{"formula": "monoclinic ordered Zr0.25Ti0.75O2", "sg": "Cm, no. 8", "case": "sheared by +3% between the [001] and [010] axes", "xc": "PBE", "remark": "doubtful: the cells may differ in a second way, such as a distortion that only some of them made, so their differences needn't come from the stated change", "mean nearest-neighbour (NN) spacing [angstrom]": 1.930, "shortest Zr nearest-neighbour distance [angstrom]": 2.018, "largest Zr–ligand distance in the first coordination shell [angstrom]": 2.192}
{"formula": "AuNbP2", "sg": "R-3m", "xc": "PBEsol", "calculated bandgap energy [eV]": 0.0}
{"formula": "orthorhombic Hf2PdPtGeSi", "sg": "Pmm2, no. 25", "xc": "PBEsol", "mean atomic volume [Å3/atom]": 19}
{"formula": "HfZrSi3Ge", "sg": "Cm", "xc": "PET-OMat-S (machine-learned potential)", "softest optical mode frequency at q = 0 (negative if unstable) [1/cm]": 97.69}
{"formula": "tetragonal CaBaSn2O6", "sg": "P4/mmm, no. 123", "xc": "MS2", "mean atomic volume [Å3/atom]": 14}
{"formula": "orthorhombic EuCo6Ge6", "sg": "Cmcm, no. 63", "xc": "PBE+U", "magnetization M [μB per atom]": 0.5}
{"formula": "rhombohedral LiNbS3", "sg": "R-3c, no. 167", "xc": "MACE-MPA-0 (machine-learned potential)", "remark": "without LO-TO splitting", "highest phonon wavenumber at q = 0 (without LO–TO splitting) [1/cm]": 383}
{"formula": "orthorhombic NaLaRu2O6", "sg": "Amm2, no. 38", "case": "(001) biaxial strain, ε = +1%", "xc": "MACE-MPA-0 (machine-learned potential)", "mean atomic volume [Å3/atom]": 12}
{"formula": "tetragonal Mg3ZnS2Se2", "sg": "I4/mmm, no. 139", "case": "under uniaxial strain of +0.75% in the [100] direction", "xc": "PBE", "calculated smallest direct gap [eV]": 1.192}
{"formula": "monoclinic ZrTi3Si3Ge", "sg": "Pm, no. 6", "case": "(001) biaxial strain, ε = -2.4%", "xc": "LDA", "density of states within about 0.2 eV of the Fermi energy [states/eV per atom]": 0.332}
{"formula": "trigonal B2AsSb", "sg": "P3m1, no. 156", "case": "(0001) biaxial strain, ε = -1.6%", "xc": "PBE", "remark": "without LO-TO splitting", "highest phonon wavenumber at q = 0 (without LO–TO splitting) [1/cm]": 665}
{"formula": "Al2B2N3P", "sg": "P3m1", "xc": "PBE+D3(BJ)", "mean atomic volume [Å3/atom]": 11}
{"formula": "monoclinic VW3Ge2Si6", "sg": "Cm, no. 8", "case": "(100) biaxial strain, ε = -1%", "xc": "PET-OMat-S (machine-learned potential)", "energy relative to the unstrained structure [meV/atom]": 3.622, "mean biaxial stress (tension positive) [GPa]": -4.276}
{"formula": "monoclinic GePb5C5Sn", "sg": "Cm, no. 8", "case": "under biaxial strain of +3% in the (001) plane, other dimensions fixed", "xc": "PET-OMAD-S (machine-learned potential)", "energy relative to the unstrained structure [meV/atom]": 20.44, "mean biaxial stress (tension positive) [GPa]": 5.194}
{"formula": "LiNbO3-type lithium tantalate", "case": "under uniaxial strain of -2% in the [11-20] direction", "xc": "PBEsol", "a-axis lattice constant [angstrom]": 5.131, "cell parameter along the c axis [angstrom]": 13.86, "crystallographic density D_x [g/cc]": 7.529, "mean nearest-neighbour (NN) spacing [angstrom]": 1.933, "shortest O nearest-neighbour distance [angstrom]": 1.912, "largest O–ligand distance in the first coordination shell [angstrom]": 2.284, "measured": "unstrained LiTaO3 (R3c): a = 5.154, c = 13.781 Å (298 K, melt Ta/Li ratio 0.95), density 7450 kg/m³ (single crystal, trigonal 3m)"}
{"formula": "orthorhombic SrPbSiGeO6", "sg": "Pmmm, no. 47", "case": "(001) biaxial strain, ε = +1.5%", "xc": "PBEsol", "largest O–ligand distance in the first coordination shell [angstrom]": 1.938, "out-of-plane strain ε_⊥ for the (001) orientation [%]": -0.674}
{"formula": "rhombohedral Fe2OS", "sg": "R-3m, no. 166", "xc": "PBEsol", "remark": "not the ground state", "mean atomic volume [Å3/atom]": 11}
{"formula": "rhombohedral ordered Sn0.125Si0.375Ge0.5", "sg": "R3m, no. 160", "case": "(0001) biaxial strain, ε = -2.25%", "xc": "PBEsol", "density of states within about 0.2 eV of the Fermi energy [states/eV per atom]": 0.103}
{"formula": "trigonal ordered ZnS0.5Se0.5", "sg": "P3m1, no. 156", "case": "uniaxial [0001] strain of +1%, laterally clamped", "xc": "Stillinger-Weber (force field)", "energy relative to the unstrained structure [meV/atom]": 0.841, "uniaxial normal stress (compression negative) [GPa]": 1.232}
{"formula": "rhombohedral LAO", "sg": "R-3c, no. 167", "xc": "PBEsol", "crystallographic density D_x [g/cc]": 6.583, "mean nearest-neighbour (NN) spacing [angstrom]": 2.016, "a-axis lattice constant [angstrom]": 5.353, "cell parameter along the c axis [angstrom]": 13.05, "shortest Al nearest-neighbor distance [angstrom]": 1.899, "measured": "density 6.532 g/cm³ (perovskite, from unit-cell volume), a = 3.79 Å (rhombohedrally distorted perovskite, pseudo-cubic cell)"}
{"formula": "NbPO5", "sg": "P4/nmm", "case": "+6.75% shear strain between [001] and [100]", "xc": "PET-OMAD-S (machine-learned potential)", "energy relative to the unstrained structure [meV/atom]": 6.676, "shear stress [GPa]": 2.607}
{"formula": "trigonal ordered Sc0.5Ga0.5N", "sg": "P3m1, no. 156", "xc": "GW (G0W0 from PBE)", "calculated bandgap energy [eV]": 3.1}
{"formula": "cubic ordered GaSb0.75P0.25", "sg": "P-43m, no. 215", "xc": "PBEsol", "calculated bandgap energy [eV]": 0.0}
{"formula": "orthorhombic TiVO4", "sg": "Cmmm, no. 65", "case": "(010) biaxial strain, ε = +0.5%", "xc": "PBEsol", "magnetization M [μB per atom]": 0.2}
{"formula": "KBBF (KBe2BO3F2)", "case": "(0001) biaxial strain, ε = -1.5%", "xc": "PBE", "out-of-plane strain ε_⊥ for the (0001) orientation [%]": 1.621}
{"formula": "rutile VO2", "sg": "P42/mnm", "case": "-2% biaxial strain in the (001) plane", "xc": "PBEsol", "remark": "doubtful", "energy relative to the unstrained structure [meV/atom]": 11.59}
{"formula": "Fe3Co3S8", "sg": "R-3m", "xc": "SevenNet-0 (machine-learned potential)", "remark": "without LO-TO splitting", "highest phonon wavenumber at q = 0 (without LO–TO splitting) [1/cm]": 378}
{"formula": "monoclinic In2AlN3", "sg": "C2/m, no. 12", "xc": "PBE", "enthalpy of formation [eV atom⁻¹]": 0.0}
{"formula": "orthorhombic cadmium antimonide (CdSb)", "sg": "Pbca, no. 61", "case": "(001) biaxial strain, ε = +0.75%", "xc": "PBE+D3", "mean atomic volume [Å3/atom]": 30, "measured": "unstrained CdSb (Pbca): volume 28.46 Å³/atom (diffraction)"}
{"formula": "orthorhombic FeIn2", "sg": "Fmmm, no. 69", "xc": "PBEsol", "remark": "doubtful: it includes the strain energy of another functional's geometry", "enthalpy of formation [eV atom⁻¹]": 0.1}
{"formula": "ZnGeN2", "sg": "R3m", "case": "-1.6% biaxial strain in the (0001) plane", "xc": "LDA", "out-of-plane strain ε_⊥ for the (0001) orientation [%]": 0.902}
{"formula": "zinc-blende indium(III) nitride", "case": "under uniaxial strain of -1.5% in the [110] direction", "xc": "GFN1-xTB (tight binding)", "energy relative to the unstrained structure [meV/atom]": 1.028, "uniaxial normal stress (compression negative) [GPa]": -1.273}